bridgmanite (MgSiO$_3$), Pb$_{Mg}$ center, 1 out of 8 by HSE06 -> energy of substitution 7.27 eV
monoclinic BiInS in No. 12 by PET-OMat-S+D3(BJ) (machine-learned potential) (remark: without LO-TO splitting) -> highest Γ-point phonon frequency 252 cm⁻¹
rhombohedral TiBaO$_3$ by PBEsol -> lattice parameter a 5.635 Å, unit-cell parameter c 6.923 Å; vs observed: a = 5.656, c = 6.953 Å (diffraction)
cubic RhCa$_8$ in No. 225 by PET-OMat-S (machine-learned potential) (remark: without LO-TO splitting) -> highest Γ-point phonon frequency 210 cm⁻¹
monoclinic In$_5$As$_3$S$_3$ in No. 6, v$_{As}^{0}$ center (site 2 of 2), 33-atom simulation cell by HSE06 -> theoretical widest band gap in the vicinity of the Fermi level 0.749 eV, theoretical HOMO-LUMO gap 0.000 eV
tetragonal Zn$_3$Ti$_2$Hf in No. 123 by r2SCAN -> cell volume per atom 16.0 Å3/atom
tetragonal ZnBr$_2$ in No. 137, Cu$_{Zn}$ center, 1 out of 8 by LDA (remark: doubtful) -> total magnetization of the cell 0.316 μ_B, largest local magnetic moment (spin contribution) 0.134 μ_B
BeZn3Se4 in R3m by HSE06 -> cell volume per atom 21.6 Å3/atom
tetragonal ordered Hf$_2$Ge$_{0.5}$Si$_{0.5}$ in No. 124, (101) slab, d$_{slab}$ = 8.1 Å by HSE06 -> theoretical E$_g$ 0.00 eV
hexagonal AuKTe in No. 194, As$_{Te}$ center, 1 out of 8 by r²SCAN+D4 (remark: doubtful) -> total magnetization of the cell 0.201 μ_B, largest local magnetic moment (spin contribution) 0.022 μ_B
NaBeAs in P63/mmc, neutral As vacancy, 54-atom cell by HSE06 -> total magnetization of the cell 1 μ_B, largest local magnetic moment (spin contribution) 0.036 μ_B
hcp Er by SevenNet-l3i5 (machine-learned potential) -> cell volume per atom 31.0 Å3/atom; vs observed: volume 30.64 Å³/atom (diffraction)
orthorhombic MoTa$_2$ZrGe$_2$ in No. 42 by r2SCAN -> cell volume per atom 17.1 Å3/atom
Zr6ZnN in P-1, Hf substituting for Zr (13-fold site), 1 in 18 by PBEsol -> energy of substitution 0.04 eV
monoclinic BiSb$_3$Te$_3$S$_3$ in No. 6 by r2SCAN -> CBM effective mass 0.21 mₑ
Ga7P3As3Sb in Cm, neutral P-on-As antisite (site 2 of 3), 42-atom cell, from the pure elements by r²SCAN+D3(BJ)-ATM -> formation energy E$_f$ -0.11 eV